Calculated properties

NbAlN₂ (space group P3m1) (12 GPa) was studied in PET-OMAD-S (machine-learned potential), where its mean atomic volume equals 11.1 Å^3/atom.
Ni₃Sn₂Bi₂ (space group Cm) was studied in r2SCAN, where its mean atomic volume equals 19.3 Å^3/atom.
Within GFN1-xTB (tight binding), In₂GaAlAs₄ (space group P3m1) is found to have a mean atomic volume of 24.7 Å^3/atom.
Experimentally, CrAs (Pnma) has a volume of 15.57 Å³/atom (diffraction). NiAs-type CrAs was studied in SevenNet-l3i5 (machine-learned potential), where its mean atomic volume equals 16.3 Å^3/atom.
HfSSe (space group P3m1) was studied in PET-OMat-S+D3(BJ) (machine-learned potential), where its mean atomic volume equals 22.9 Å^3/atom.
Within PET-OMAD-S+D3(BJ) (machine-learned potential), GaSb is found to have a mean atomic volume of 27.5 Å^3/atom.
Within PBEsol, SrPbF₄ (space group P4/mmm) is found to have a mean atomic volume of 16.5 Å^3/atom.
Ga₂AlN₃ (space group P6₃mc) was studied in r2SCAN, where its mean atomic volume equals 11.1 Å^3/atom.
Within rev-vdW-DF2, GaBN₂ (space group P3m1) is found to have a mean atomic volume of 12.9 Å^3/atom.
Within r2SCAN, TiNb2Mo5 (space group Cm) (-2.4% biaxial strain in the (001) plane) is found to have a mean atomic volume of 15.8 Å^3/atom.
Within r2SCAN+rVV10, NiSb₂F₁₂ (space group P1̄) is found to have a mean atomic volume of 12.4 Å^3/atom.
Within GFN1-xTB (tight binding), SiSn (space group P6₃/mmc) is found to have a mean atomic volume of 19.0 Å^3/atom.
Within PBE, PdPt₃SiGe₃ (space group Pm) is found to have a mean atomic volume of 16.6 Å^3/atom.
Ge₃SiO₈ (space group C2/m) was studied in PET-OMAD-S+D3(BJ) (machine-learned potential), where its mean atomic volume equals 8.9 Å^3/atom.
YSc2N3 (space group I4/mmm) (-0.75% biaxial strain in the (110) plane) was studied in AM05, where its mean atomic volume equals 12.2 Å^3/atom.
Nb₄TiCN₄ (space group R3m) (2.5 GPa) was studied in PBE, where its mean atomic volume equals 10.6 Å^3/atom.
Within PBE, SrHfZn₂ (space group P4/mmm) is found to have a mean atomic volume of 22.5 Å^3/atom.
Within PBE, PdNi₅ (space group R32) (alternating spin-up and spin-down (101̄0) planes) is found to have a mean atomic volume of 11.7 Å^3/atom.
In₄BrClI₂ (space group Cm) was studied in LDA, where its mean atomic volume equals 30.9 Å^3/atom.
Within LDA, Zn₂Hg₂Se₃Te (space group Pm) (-1.2% [100] uniaxial strain) is found to have a mean atomic volume of 26.4 Å^3/atom.
Measurements on Ni (Fm-3m) find a volume of 10.94 Å³/atom (diffraction). Within optB88-vdW, Ni is found to have a mean atomic volume of 10.8 Å^3/atom.
Experimentally, NiFe (P4/mmm) has a volume of 11.49 Å³/atom (diffraction). Within LDA, L10 NiFe is found to have a mean atomic volume of 10.3 Å^3/atom.
In the lab, PtAs2 (Pa-3) shows a volume of 17.70 Å³/atom (diffraction). PtAs₂ (space group Pa3̄) was studied in PBEsol, where its mean atomic volume equals 17.9 Å^3/atom.
Li₂AgF₃ (space group C2/m) was studied in WC, where its mean atomic volume equals 10.7 Å^3/atom.